First-principles data

compound; symmetry; case; method; remark; result; experiment
ZnSnAl4O8; C2/m, no. 12; +1.5% biaxial strain in the (001) plane; PBEsol; -; "lattice constant a 10.24 Å; lattice constant b 6.109 Å; lattice constant c 5.786 Å; density 4.631 g/cm³; mean distance to the nearest neighbour 1.903 Å; shortest distance from Sn to its first shell of neighbours 2.284 Å"; -
ordered Ge1.5Si1.5N4; Imm2, no. 44; -; LDA; -; "lowest optical phonon at the zone centre (negative if imaginary) 177.4 cm⁻¹; mean electronic relative permittivity 5.915; long-wavelength refractive index (mean over directions) 2.432"; -
PbMgS2; R-3m, no. 166; -; PBEsol; -; "density 5.709 g/cm³; mean distance to the nearest neighbour 2.716 Å; lattice constant a 3.898 Å; lattice constant c 19.60 Å; mean distance from the Mg site to its 6 nearest neighbours 2.645 Å"; -
ordered Ga0.75Al0.25As; P3m1, no. 156; +2.4% uniaxial strain along [0001]; GFN1-xTB (tight binding); -; lowest optical phonon at the zone centre (negative if imaginary) 40.20 cm⁻¹; -
AlVC2; P3m1, no. 156; -; PBEsol; -; formation energy 0.15 eV per atom; -
YAl3N4; P3m1; -; r2SCAN; -; computed smallest direct gap 2.910 eV; -
BaNiS2; P4/nmm; +1% uniaxial strain along [001]; WC; -; computed band gap 0.00 eV; -
LaOCl; P4/nmm, no. 129; -; PBEsol; -; "lowest optical phonon at the zone centre (negative if imaginary) 114.5 cm⁻¹; mean electronic relative permittivity 4.455; long-wavelength refractive index (mean over directions) 2.111; birefringence (extraordinary less ordinary index) -0.051"; -
AgSbF2Br2; P4mm, no. 99; -1% biaxial strain in the (001) plane; PBE+D3(BJ); -; strain normal to the (001) plane 1.780 %; -
GeBi2S2Te2; Imm2, no. 44; -; LDA; doubtful: it includes the strain energy of another functional's geometry; formation energy -0.15 eV per atom; -
GdRu3Si2; P6/mmm; -; MACE-MPA-0 (machine-learned potential); -; "elastic constant C44 77.43 GPa; Poisson's ratio (Hill average) 0.342; longitudinal speed of sound in a polycrystal 5.425 km/s; transverse speed of sound in a polycrystal 2.658 km/s; elastic Debye temperature 349.4 K"; -
half-Heusler TaRuSb; -; -; PET-OMat-S+D3(BJ) (machine-learned potential); -; volume 19.2 Å³ per atom; -
α-Si3N4; P31c; +0.5% biaxial strain in the (0001) plane; GFN1-xTB (tight binding); -; mean electron effective mass 0.87 electron masses; Si3N4 (amorphous): electron mass = 0.5 m_e (film, approximate value)
MnNiP; Pnma, no. 62; -; PET-OMat-S (machine-learned potential); -; volume 11.3 Å³ per atom; -
Sb6SeTe8; Cm; -; HSE06@PBE; doubtful: the gap is so narrow that the bands may be crossed or inverted; computed band gap 0.08 eV; -
α-Ti; P63/mmc, no. 194; +1.5% uniaxial strain along [1-100]; LDA; -; volume 16.2 Å³ per atom; unstrained Ti (P63/mmc): volume = 17.64 Å³/atom (diffraction)